DFT results

RbCd(SCN)3 (space group #14) by HSE06 -> computed minimum vertical gap between the valence and conduction bands 4.44 eV, computed energy gap including spin-orbit interaction 4.44 eV, calculated density 2.41 g cm⁻³, signed distance to the hull of all other phases (positive above) 247 meV per atom
Hg2GeSe4 (space group I-42m) by HSE06 -> computed minimum vertical gap between the valence and conduction bands 1.40 eV, computed energy gap including spin-orbit interaction 1.26 eV, calculated density 6.49 g cm⁻³, signed distance to the hull of all other phases (positive above) 6 meV per atom [lab value: Hg2GeSe4 (I-4): band gap = 1.17 eV (powder, UV-vis diffuse reflectance); Hg2GeSe4 (low-temperature tetragonal, I-4): band gap = 1.17 eV; Hg2GeSe4 (tetragonal, low-temperature modification, I-4): density = 7.179 g/cm³ (calculated from X-ray cell)]